- Ti2CuPdAl2 [C2/m]: HISS net magnetic moment μ 0.6 μB per atom
- Fe-Ni compound FeNi$_{7}$ [Fm$\bar{3}$m, cubic], in the FePd$_{7}$ lattice: PBEsol+SOC net magnetic moment μ 1.0 μB per atom
- V3ZrS5Te3 [P3m1], on the lattice of Hf3ZrS5Te3: HSE12s net magnetic moment μ 0.4 μB per atom
- Heusler MnCo$_{2}$Ge, P = 10 GPa: optB88-vdW+SOC net magnetic moment μ 1.2 μB per atom; vs measured: MnCo2Ge (Fm-3m) at ambient pressure: saturation moment per atom = 1.245 μB (5 K, SQUID magnetometry)
- ordered Mg$_{0.5}$Cd$_{0.5}$Mn$_{2}$Te$_{3}$ [P3m1, trigonal], in the MgCdZn$_{4}$Te$_{6}$ lattice: HSE06 hybrid DFT net magnetic moment μ 1.7 μB per atom
- Cr-Ir compound CrIr$_{3}$ [Pm$\bar{3}$m, cubic]: HSE06 hybrid DFT (remark: doubtful) net magnetic moment μ 0.4 μB per atom
- Mn-Co-Ga compound MnCo$_{2}$Ga$_{3}$ [P4/mmm, tetragonal], (110) plane strained biaxially by -2.4%: HLE17 net magnetic moment μ 0.7 μB per atom
- Ru2Ag [P-6m2]: r2SCAN meta-GGA net magnetic moment μ 0.2 μB per atom
- Co-Au-Cu-Sn compound CoAu$_{2}$CuSn$_{2}$ [Immm, orthorhombic]: GGA-PBEsol (remark: not the ground state) net magnetic moment μ 0.1 μB per atom
- CoSi2N2S2 [C2/m], at 2 GPa: rVV10 net magnetic moment μ 0.1 μB per atom
- Ru$_{4}$S$_{3}$OCl$_{4}$ [P3m1, trigonal]: GGA-PBEsol net magnetic moment μ 0.0 μB per atom
- HfVS$_{2}$Se$_{2}$ [C2/m, monoclinic]: HSE06 hybrid DFT net magnetic moment μ 0.2 μB per atom
- lithium rhodium oxide (Li$_{3}$RhO$_{4}$) [Cmmm, orthorhombic], (010) plane strained biaxially by -2%: PBEsol+SOC net magnetic moment μ 0.0 μB per atom
- zirconium vanadium sulfide (ZrVS$_{4}$) [P2/m, monoclinic]: DFT-LDA net magnetic moment μ 0.2 μB per atom
- CsCl-type CoSi [Pm-3m], +2.25% shear strain between [001] and [110]: DFT-LDA net magnetic moment μ 0.1 μB per atom
- Fe-Al-Sn compound Fe$_{3}$Al$_{2}$Sn [P$\bar{3}$m1, trigonal]: r2SCAN meta-GGA net magnetic moment μ 1.0 μB per atom
- V-Rh-Ga compound VRh$_{2}$Ga [Fm$\bar{3}$m, cubic]: rSCAN net magnetic moment μ 0.5 μB per atom
- iron rhodium germanide (FeRh$_{4}$Ge$_{3}$) [P4/mmm, tetragonal]: HSE06 hybrid DFT net magnetic moment μ 0.5 μB per atom
- hafnium vanadium carbide (Hf$_{2}$VC) [P6$_{3}$/mmc, hexagonal]: GGA-PBEsol net magnetic moment μ 0.2 μB per atom
- Co-Cu-Al compound Co$_{3}$CuAl$_{2}$ [P4mm, tetragonal], (001) plane strained biaxially by +3%: optB88-vdW net magnetic moment μ 0.4 μB per atom
- Co-Pd-Ni compound CoPd$_{2}$Ni [P4/mmm, tetragonal]: MS0 (remark: doubtful: the cell isn't fully relaxed) net magnetic moment μ 1.0 μB per atom
- copper gallium iron telluride (Cu$_{2}$GaFeTe$_{4}$) [I$\bar{4}$, tetragonal]: HSE06 hybrid DFT net magnetic moment μ 0.4 μB per atom
- Mn-Ir compound MnIr$_{3}$ [P4/mmm, tetragonal], (110) plane strained biaxially by +2.25%: MS1 (remark: not the ground state) net magnetic moment μ 0.0 μB per atom
- Co-Pt-Cu compound CoPt$_{2}$Cu [P4/mmm, tetragonal]: PBEsol+SOC net magnetic moment μ 0.6 μB per atom
- Ba2CuSeO6 [Fm-3m]: PBEsol+SOC (remark: doubtful) net magnetic moment μ 0.0 μB per atom
- manganese iridium cobalt germanide (MnIrCoGe) [F$\bar{4}$3m, cubic], P = 9 GPa: SCAN net magnetic moment μ 1.3 μB per atom
- AlB2-type manganese diboride, [1$\bar{1}$00] axis strained uniaxially by -0.75%: MS2 net magnetic moment μ 0.0 μB per atom; vs measured: unstrained MnB2 (AlB2 type, P6/mmm): saturation moment per atom = 0.0833 μB (bulk magnetic measurements)
- chalcopyrite AgFeSe$_{2}$: HSE06 hybrid DFT net magnetic moment μ 0.0 μB per atom
- lithium rhodium nickel carbide (LiRh$_{2}$NiC) [P4/mmm, tetragonal], in the MgRh$_{2}$NiC lattice: WC net magnetic moment μ 0.0 μB per atom
- manganese(II) niobate (MnNb$_{2}$O$_{6}$) [C2/m, monoclinic]: GGA-PBEsol net magnetic moment μ 0.6 μB per atom
- DyAlO3 [R-3c]: HSE06 hybrid DFT net magnetic moment μ 1.0 μB per atom
- Nb-Mn-Cd compound NbMn$_{4}$Cd [F$\bar{4}$3m, cubic]: GGA-PBEsol net magnetic moment μ 0.4 μB per atom